Computed values

| compound | symmetry | functional | volume [Å³ per atom] | measured |
|---|---|---|---|---|
| Ba₂OI₂ | Ibam, orthorhombic | r2SCAN+rVV10 | 35.4 | - |
| KNdTe₄ | P4/nbm, tetragonal | DFT-PBE | 36.2 | volume 34.78 Å³/atom (diffraction) |
| Pr₂Mo₄O₁₅ | P-1, triclinic | r2SCAN+rVV10 | 15.3 | - |
| Sr₅Ni₃O₁₂ | P-1, triclinic | r2SCAN+U | 13.2 | - |